TmHo3Li4S8 [R-3m] / r2SCAN meta-GGA / distance to the next valence band: 0.04 eV
Pt4MgSr2Si3 [P-4m2] / r2SCAN meta-GGA / formation energy: -0.96 eV per atom
Rh3TiSc2 [Cmmm] / r2SCAN meta-GGA / permittivity at 633 nm (ε1): -1.2 / permittivity at 633 nm (ε2): 13
Hf4C2BiP [P-6m2] / r2SCAN meta-GGA / colour CIELAB (L*): 80 / colour CIELAB (a*): -4 / colour CIELAB (b*): 10 / colour CIELAB (C*): 10
CsLi2Br2Cl [Cmcm] / r2SCAN+rVV10 / nearest neighbours (Li–Cl): 2.38 Å / nearest neighbours (Li–Br): 2.45 Å / nearest neighbours (Cs–Br): 3.70 Å
MnBaCl5 [Cc] / r2SCAN+U+rVV10 / mean electron effective mass: 4.60 electron masses
TcLi8O6 [R-3] / r2SCAN shifted to the HSE06 gap / refractive index at long wavelengths: 1.86 / electronic permittivity: 3.45 / refractive index at 589 nm: 1.90 / birefringence at long wavelengths: 0.034 / birefringence at 589 nm: 0.040 / Abbe number: 30
AcNaTe2O8 [I-4] / r2SCAN meta-GGA / electron density of states mass: 0.47 m_e / effective density of conduction states at 300 K: 8.2e+18 per cm³ / distance to the next conduction band: 1.78 eV / hole mass: 14 m_e / hole density of states mass: 28 m_e / effective density of valence states at 300 K: 3.6e+21 per cm³
AlZnPd2La [P4/nmm] / r2SCAN meta-GGA / electrons per atom (filled shells, La 5d): 2.2 / band centre from the Fermi level (filled shells, La 5d): -2.43 eV / electrons per atom (filled shells, La 4f): 0.2 / band centre from the Fermi level (filled shells, La 4f): -1.98 eV / electrons per atom (filled shells, Pd 4d): 9.4 / band centre from the Fermi level (filled shells, Pd 4d): -3.52 eV
Ga2AgBa [R-3m] / r2SCAN meta-GGA / electrons per atom (filled shells, Ga 4p): 2.5 / band centre from the Fermi level (filled shells, Ga 4p): -2.23 eV
Sr2NiIn2Sn4 [I4/mmm] / r2SCAN meta-GGA / reflectance (450 nm): 65 % / reflectance (550 nm): 69 % / reflectance (633 nm): 71 % / reflectance (650 nm): 71 %
Mn2Ca3O7 [I4/mmm] / HSE06 hybrid DFT / calculated least direct gap: 2.37 eV [experimental value: Mn2Ca3O7 (Cmc21): band gap 1.29 eV (polycrystal, 295 K, diffuse reflectance)]
Ni2Sr3Ge3 [Cmcm] / r2SCAN meta-GGA / calculated band gap: 0.00 eV
Ca5As2OS [Cmc21] / r2SCAN shifted to the HSE06 gap / refractive index at long wavelengths: 2.52 / electronic permittivity: 6.35 / refractive index at 589 nm: 2.84 / birefringence at long wavelengths: 0.058 / birefringence at 589 nm: 0.176 / onset of direct absorption at 1 per μm: 1.94 eV
VRbCl6 [C2/m] / r2SCAN+rVV10 / distance to the next valence band: 0.01 eV
Al2AgPdLa [P4/nmm] / r2SCAN meta-GGA / mean Bader charge (La): 1.57 e / mean Bader charge (Pd): -1.77 e / mean Bader charge (Ag): -2.04 e / mean Bader charge (Al): 1.12 e
Pb3LiNa3O8 [R-3m] / r2SCAN meta-GGA / electron mass (in the ab plane): 0.31 m_e / electron mass (along c): 0.43 m_e
AmRb3P2S8 [P2_1] / r2SCAN+rVV10 / volume: 26.4 Å³ per atom
C11H8Br2 [P2_1] / r2SCAN+rVV10 / electrons per atom (filled shells, C 2p): 3.1 / electrons per atom (filled shells, H 1s): 0.7 / band centre from the valence band top (filled shells, H 1s): -6.17 eV / electrons per atom (filled shells, Br 4p): 5.1 / band centre from the valence band top (filled shells, Br 4p): -2.47 eV
CrNbTa4 [P4/mmm] / r2SCAN meta-GGA / unscreened plasma energy of free electrons: 6.75 eV / least unscreened plasma energy over polarisations: 4.65 eV / lowest plasmon: 21.59 eV / sunlight absorbed by an opaque piece: 35 % / daylight through a 10 nm film: 23 % / width of hyperbolic range: 0.00 eV
ordered Zr0.5Ti0.5Fe2 [F-43m] / r2SCAN meta-GGA / interband ε2 (3 eV): 17 / interband ε2 (5 eV): 10
AlNi2MgLa8 [Imm2] / r2SCAN meta-GGA / field gradient Vzz (Mg): -0.27 ×10²¹ V/m² / field gradient's asymmetry (Mg): 0.65 / quadrupole coupling size (Mg): 1.30 MHz / highest NQR line (Mg): 0.364 MHz / field gradient Vzz (Al): 0.53 ×10²¹ V/m² / field gradient's asymmetry (Al): 0.44
Mn2S3O12 [P2_1/c] / r2SCAN+U / magnetisation: 0.45 T
Cr4BaSb2O12 [I4/m] / r2SCAN+U (remark: elastically unstable) / elastic constant (C11): 176 GPa / elastic constant (C12): 152 GPa / elastic constant (C13): 88.6 GPa / elastic constant (C33): 341 GPa / elastic constant (C44): 78.5 GPa / elastic constant (C66): 51.5 GPa
Al4Ga3Ca [P4/mmm] / r2SCAN meta-GGA / resistivity times mean free path along worst axis: 55.0 ×10⁻¹⁶ Ω m²
Ni2MgLa2 [Immm] / r2SCAN meta-GGA / volume: 22.3 Å³ per atom
CrOBr [Pmmn] / r2SCAN+U+rVV10 shifted to the HSE06 gap / refractive index at long wavelengths: 2.16 / electronic permittivity: 4.64 / refractive index at 589 nm: 2.25 / birefringence at long wavelengths: 0.198 / birefringence at 589 nm: 0.203 / Abbe number: 15
RhNiFeMo [I-4m2] / r2SCAN meta-GGA / magnetisation: 0.60 T / spin polarisation at Fermi level: -6 %
Cu3CsS2 [P-3m1] / r2SCAN+rVV10 shifted to the HSE06 gap / refractive index at 589 nm (across c): 2.54 / refractive index at 589 nm (along c): 2.10
GaTlFr2Cl6 [Fm-3m] / r2SCAN+rVV10 / nearest neighbours (Ga–Cl): 2.37 Å / nearest neighbours (Tl–Cl): 3.00 Å / nearest neighbours (Fr–Cl): 3.81 Å
FrPoF6 [R-3m] / r2SCAN meta-GGA / mean Bader basin volume (Fr): 40.7 Å³ / mean Bader basin volume (Po): 13.2 Å³ / mean Bader basin volume (F): 18.7 Å³
AlRhZrMg [F-43m] / r2SCAN meta-GGA / gap slope with pressure: 13.8 meV/GPa / calculated gap slope with log volume: -1.83 eV / calculated least direct gap slope with log volume: -1.21 eV / hydrostatic bulk modulus: 133 GPa